Computed values

PBEsol+D3(BJ) run on Mg3Cd3SeTe5 (P3m1), +3% shear deformation between [11-20] and [1-100] finished: hole mass (harmonic mean over directions) = 0.281 m_e
mBJ run on BaSr2Zr3O9 (P4/mmm) finished: hole mass (harmonic mean over directions) = 1.742 m_e
GFN1-xTB (tight binding) run on SnSi5Ge6 (C2), +2% [010] uniaxial strain finished: hole mass (harmonic mean over directions) = 0.167 m_e, energy relative to the unstrained cell = 2.158 meV/atom, uniaxial stress, positive in tension = 1.484 GPa
r²SCAN run on Sn4Ge2HfSiO16 (Fmmm), +3.6% shear strain between [001] and [010] finished: hole mass (harmonic mean over directions) = 1.947 m_e, energy relative to the unstrained cell = 2.386 meV/atom, shear stress = 1.949 GPa
GLLB-SC run on ordered Sn0.5GeSi1.5N4 (Pm), (001) plane strained biaxially by +3.6%, remaining dimensions unchanged (remark: doubtful) finished: hole mass (harmonic mean over directions) = 1.674 m_e
WC run on ordered Sc0.5In0.25Al0.25N (P2/m) (remark: doubtful) finished: hole mass (harmonic mean over directions) = 0.687 m_e
MS2 run on CdZn5S4Se2 (P3m1), +1.6% [1-100] uniaxial strain finished: hole mass (harmonic mean over directions) = 0.399 m_e, energy relative to the unstrained cell = 1.319 meV/atom, uniaxial stress, positive in tension = 1.264 GPa
r2SCAN+rVV10 run on ordered GeSe0.5Te0.5, two-dimensional structure, in-plane strain: +1.5%, biaxial finished: hole mass (harmonic mean over directions) = 0.200 m_e, energy relative to the unstrained cell = 3.230 meV/atom, mean in-plane stress, positive in tension = 1.648 N/m
mBJ run on CdGa2S4 (Fd-3m), +2.4% uniaxial strain along [001], other dimensions held (remark: doubtful) finished: hole mass (harmonic mean over directions) = 0.858 m_e; vs experiment: unstrained CdGa2S4 (I-4): hole mass = 0.59 m_e (single crystal, 10 K, analysis of measured exciton spectra)
GGA-PBEsol run on Sc2InY2N5 (R-3m) finished: hole mass (harmonic mean over directions) = 0.412 m_e
GGA-PBE run on ordered Cd0.5Zn0.5WO4 (P2), -0.8% [001] uniaxial strain (remark: doubtful) finished: hole mass (harmonic mean over directions) = 1.132 m_e
GLLB-SC run on CdP2 (I4122) finished: hole mass (harmonic mean over directions) = 0.544 m_e